hexagonal ReB2: theory against experiment

### Shear modulus
| source | value | notes |
|---|---|---|
| BLYP | 249 GPa | calculated |
| r2SCAN0 | 311 GPa | calculated |
| r2SCAN+D3 | 298 GPa | calculated |
| hybrid DFT (HSE06) | 302 GPa | calculated |
| optB86b-vdW | 273 GPa | calculated |
| PBE0 | 301 GPa | calculated |
| HSE06+D3 | 320 GPa | calculated |
| MS2 | 292 GPa | calculated |
| DFT-PBE | 273 GPa | calculated |
| DFT (LDA) | 294 GPa | calculated |
| revPBE | 268 GPa | calculated |
| DFT (r2SCAN) | 291.2 GPa | calculated |
| revPBE+D3 | 295 GPa | calculated |
| DFT-PBEsol | 285 GPa | calculated |
| lab | 273 GPa | hexagonal ReB2 type, 295 K, resonant ultrasound spectroscopy |

### Lattice constant c
| source | value | notes |
|---|---|---|
| B3LYP | 7.494 Å | calculated |
| DFT (LDA) | 7.413 Å | calculated |
| PBE0 | 7.447 Å | calculated |
| revPBE+D3 | 7.448 Å | calculated |
| PBE+D3 | 7.459 Å | calculated |
| hybrid DFT (HSE06) | 7.444 Å | calculated |
| vdW-DF3-opt2 | 7.489 Å | calculated |
| DFT (r2SCAN) | 7.471 Å | calculated |
| DFT-PBE | 7.49 Å | calculated |
| r2SCAN+rVV10 | 7.456 Å | calculated |
| MS2 | 7.48 Å | calculated |
| DFT-PBEsol | 7.453 Å | calculated |
| optB86b-vdW | 7.495 Å | calculated |
| rev-vdW-DF2 | 7.493 Å | calculated |
| lab | 7.478 Å | hexagonal, powder |
| lab | 7.482 Å | hexagonal ReB2 type, powder X-ray diffraction |

### Mean speed of sound
| source | value | notes |
|---|---|---|
| DFT (r2SCAN) | 5.28 km/s | calculated |
| lab | 5.164 km/s | hexagonal ReB2 type, 295 K, resonant ultrasound spectroscopy |

### C66
| source | value | notes |
|---|---|---|
| DFT (r2SCAN) | 257 GPa | calculated |
| vdW-DF2 | 231 GPa | calculated |
| vdW-DF-cx | 241 GPa | calculated |
| DFT-PBE | 240 GPa | calculated |
| DFT (LDA) | 254 GPa | calculated |
| revTPSS | 247 GPa | calculated |
| B3LYP | 250 GPa | calculated |
| vdW-DF3-opt2 | 242 GPa | calculated |
| r2SCAN+rVV10 | 259 GPa | calculated |
| revPBE+D3 | 256 GPa | calculated |
| hybrid DFT (HSE06) | 263 GPa | calculated |
| DFT-PBEsol | 246 GPa | calculated |
| PBE+D3 | 250 GPa | calculated |
| r2SCANh | 262 GPa | calculated |
| lab | 241 GPa | hexagonal ReB2 type, 295 K, resonant ultrasound spectroscopy |

### Melting point
| source | value | notes |
|---|---|---|
| DFT (r2SCAN) | 2552 K | calculated |
| lab | 2673 K | thermal analysis |

### Bulk modulus
| source | value | notes |
|---|---|---|
| PBE0 | 372 GPa | calculated |
| vdW-DF-cx | 347 GPa | calculated |
| DFT (r2SCAN) | 354 GPa | calculated |
| BLYP | 309 GPa | calculated |
| revPBE+D3 | 361 GPa | calculated |
| r2SCAN+rVV10 | 359 GPa | calculated |
| DFT (LDA) | 369 GPa | calculated |
| DFT-PBE | 339 GPa | calculated |
| RPBE | 329 GPa | calculated |
| DFT-PBEsol | 357 GPa | calculated |
| hybrid DFT (HSE06) | 368 GPa | calculated |
| PET-MAD, Reuss's bound at 300 K, on a structure that the potential relaxed and DFT didn't | 255 GPa | calculated |
| PBEsol, Reuss's bound at 300 K, on the crystal relaxed again in that | 339 GPa | calculated |
| HSE06+D3 | 388 GPa | calculated |
| lab | 383 GPa | hexagonal ReB2 type, 295 K, resonant ultrasound spectroscopy |
| lab | 334 GPa | - |
| lab | 360 GPa | hexagonal ReB2, synchrotron powder XRD in diamond anvil cell |
| lab | 317 GPa | polycrystal, 300 K, resonant ultrasound spectroscopy |

### Debye temperature
| source | value | notes |
|---|---|---|
| PBE0 | 765 K | calculated |
| revPBE | 721 K | calculated |
| DFT-PBE | 727 K | calculated |
| DFT (LDA) | 749 K | calculated |
| DFT-PBEsol | 740 K | calculated |
| DFT (r2SCAN) | 750 K | calculated |
| PBE+D3 | 743 K | calculated |
| hybrid DFT (HSE06) | 767 K | calculated |
| BEEF-vdW | 726 K | calculated |
| PET-OMAD-S (machine-learned potential) | 704.3 K | calculated |
| optB86b-vdW | 727 K | calculated |
| vdW-DF3-opt2 | 729 K | calculated |
| revPBE+D3 | 751 K | calculated |
| B3LYP | 736 K | calculated |
| lab | 738 K | polycrystal, 300 K, from elastic constants, resonant ultrasound spectroscopy |
| lab | 731 K | hexagonal ReB2 type, 295 K, from elastic constants, resonant ultrasound spectroscopy |

### Lattice constant a
| source | value | notes |
|---|---|---|
| DFT (LDA) | 2.874 Å | calculated |
| revTPSS | 2.883 Å | calculated |
| r2SCAN0 | 2.884 Å | calculated |
| DFT-PBEsol | 2.892 Å | calculated |
| rVV10 | 2.925 Å | calculated |
| PBE0 | 2.888 Å | calculated |
| DFT (r2SCAN) | 2.905 Å | calculated |
| DFT-PBE | 2.911 Å | calculated |
| RPBE | 2.924 Å | calculated |
| vdW-DF2 | 2.957 Å | calculated |
| r2SCAN+rVV10 | 2.898 Å | calculated |
| hybrid DFT (HSE06) | 2.889 Å | calculated |
| r2SCAN+D3 | 2.893 Å | calculated |
| BEEF-vdW | 2.91 Å | calculated |
| lab | 2.9 Å | hexagonal, powder |
| lab | 2.899 Å | hexagonal ReB2, synchrotron powder XRD |
| lab | 2.901 Å | hexagonal ReB2 type, powder X-ray diffraction |

### C12
| source | value | notes |
|---|---|---|
| PBE0 | 184 GPa | calculated |
| vdW-DF-cx | 166 GPa | calculated |
| revTPSS | 178 GPa | calculated |
| DFT-PBEsol | 171 GPa | calculated |
| MS2 | 173 GPa | calculated |
| DFT (LDA) | 177 GPa | calculated |
| vdW-DF2 | 122 GPa | calculated |
| r2SCAN0 | 187 GPa | calculated |
| B3LYP | 154 GPa | calculated |
| optB88-vdW | 151 GPa | calculated |
| revPBE+D3 | 171 GPa | calculated |
| hybrid DFT (HSE06) | 174 GPa | calculated |
| DFT-PBE | 158 GPa | calculated |
| DFT (r2SCAN) | 159 GPa | calculated |
| lab | 192 GPa | hexagonal ReB2 type, 295 K, resonant ultrasound spectroscopy |

### C33
| source | value | notes |
|---|---|---|
| DFT-PBEsol | 1063 GPa | calculated |
| PBE0 | 1126 GPa | calculated |
| r2SCAN+D3 | 1098 GPa | calculated |
| DFT (r2SCAN) | 1078 GPa | calculated |
| vdW-DF2 | 908 GPa | calculated |
| revTPSS | 1070 GPa | calculated |
| MS2 | 1079 GPa | calculated |
| vdW-DF3-opt2 | 1025 GPa | calculated |
| BEEF-vdW | 1008 GPa | calculated |
| BLYP | 933 GPa | calculated |
| HSE06+D3 | 1173 GPa | calculated |
| DFT-PBE | 1020 GPa | calculated |
| DFT (LDA) | 1097 GPa | calculated |
| hybrid DFT (HSE06) | 1118 GPa | calculated |
| lab | 1023 GPa | hexagonal ReB2 type, 295 K, resonant ultrasound spectroscopy |